PET-OMat-S (machine-learned potential) predicts that N1 P1 Ti2 [P4/mmm] has an atomic volume of 12.7 Å^3/atom.
PBE gives Fe5B2Si [I4/mcm] an atomic volume of 9.9 Å^3/atom.
When unstrained Cu2HgI4 (I-42m) is measured, the volume is 32.45 Å³/atom (diffraction). PET-MAD-S 1.6+D3(BJ) (machine-learned potential) predicts that β-copper(I) tetraiodomercurate(II) (+1.2% uniaxial strain along [110]) has an atomic volume of 32.1 Å^3/atom.
LDA gives Ga1 In1 N2 [P3m1] an atomic volume of 13.2 Å^3/atom.
LDA predicts that Ba1 Co1 Ni1 O5 Sr1 [Pmmm] (at 4 GPa) has an atomic volume of 11.8 Å^3/atom.
In the lab, RbI (Fm-3m) shows a volume of 49.47 Å³/atom (diffraction). PBEsol predicts that CsCl-type RbI [Pm-3m] has an atomic volume of 41.4 Å^3/atom.
PBE gives Ga2Al [I4/mmm] an atomic volume of 17.9 Å^3/atom.
In experiments on PbHfO3 (Pbam), the volume is 14.10 Å³/atom (100 K, diffraction). PET-MAD-S 1.6 (machine-learned potential) gives PbHfO3 [P4mm] an atomic volume of 14.3 Å^3/atom.